First-principles data

Within DFT (PBEsol), Hf2TlC (space group P6_3/mmc, no. 194) (+3% uniaxial strain parallel to [0001]) is found to have a V/N of 17.7 Å³ per atom.

Within PBEsol+DMFT, RuCoPbO6 (space group P312, no. 149) (-2.25% uniaxial strain parallel to [0001]) is found to have a maximum dynamically screened moment of a d shell in the paramagnetic state of 1.329 μB and a largest instantaneous d-shell magnetic moment of 2.062 μB.

CuAsN2 (space group P1, no. 1) was studied in SCAN (remark: doubtful: it includes the strain energy of another functional's geometry), where its relative energy E_rel (reference: I-42d ordering) equals 169.3 meV per atom.

Within DFT (PBEsol), CeGa (space group Cmcm) (-2% biaxial strain in the (001) plane) (remark: doubtful) is found to have a near-Fermi-level density of states (DOS, window half-width ≈ 0.2 eV) of 3.622 states/eV per atom.

UGeSe (space group I4/mmm, no. 139) (ε = +1.5% along [001], all other strain components zero) was studied in DFT (LDA), where its magnetic moment per atom equals 0.60 μB per atom.

Within hybrid DFT (HSE06), Pb2CdSnTe4 (space group R3m, no. 160) is found to have an E_f of -0.40 eV per atom.

A15 Mo3Si (space group Pm-3n) was studied in hybrid DFT (HSE06), where its calculated band-gap energy equals 0.00 eV. In experiments on Mo3Si (Pm-3n), the band gap is 0 eV (a metal, no gap).

Within rigid-ion Morse (force field), Ba2ZnO3 (space group P-3m1, no. 164) (remark: doubtful: it relaxed to a cell whose proportions differ from the given one's by over 8%) is found to have a V/N of 16.2 Å³ per atom. Experiment gives Ba2ZnO3 (C2/c) a volume of 17.36 Å³/atom (diffraction).

Within DFT (PBEsol), Pb2FeNbO6 (space group Fm-3m, no. 225) (remark: not the ground state) is found to have a near-Fermi-level density of states (DOS, window half-width ≈ 0.2 eV) of 0.201 states/eV per atom, a spin polarization around the Fermi energy of 12.44 % and a largest on-site spin moment of 3.893 μB. In the lab, PbFe0.5Nb0.5O3 (alloy, rhombohedral perovskite, R3) shows an ordered moment of 2.55 μB (polycrystal, for Fe, 4.2 K, neutron diffraction).

Within DFT (r2SCAN), InGa3P4 (space group P-4m2, no. 115) (at the lattice parameters of InAl3P4) is found to have a calculated band-gap energy of 1.72 eV.

Within DFT (LDA), C4H9NS3 (space group P2_12_12_1, no. 19) is found to have a me* of 1.76 m_0.

Within DFT (PBEsol), Li2CrBr4 (space group C2/m, no. 12) is found to have a me* of 1.08 m_0.

Within AM05, Ti (titanium) (space group R-3m, no. 166) (+1.6% uniaxial strain parallel to [1-100]) is found to have a near-Fermi-level density of states (DOS, window half-width ≈ 0.2 eV) of 1.296 states/eV per atom and a Fermi-surface average of vF of 2.681 10⁵ m/s.

ZnSc3AsTe4 (space group P1, no. 1) was studied in DFT (PBEsol), where its V/N equals 32.2 Å³ per atom.

Li2BaNb2O7 (space group I4/mmm, no. 139) (at the lattice parameters of Li2SrNb2O7) was studied in DFT (PBEsol), where its orientationally averaged effective hole mass (harmonic average) equals 1.446 m_0.

Within PBEsol+DMFT, TaW2Ru (space group Fm-3m) is found to have a maximum dynamically screened moment of a d shell in the paramagnetic state of 0.140 μB, a largest instantaneous d-shell magnetic moment of 1.572 μB and an effective mass enhancement of 1.063.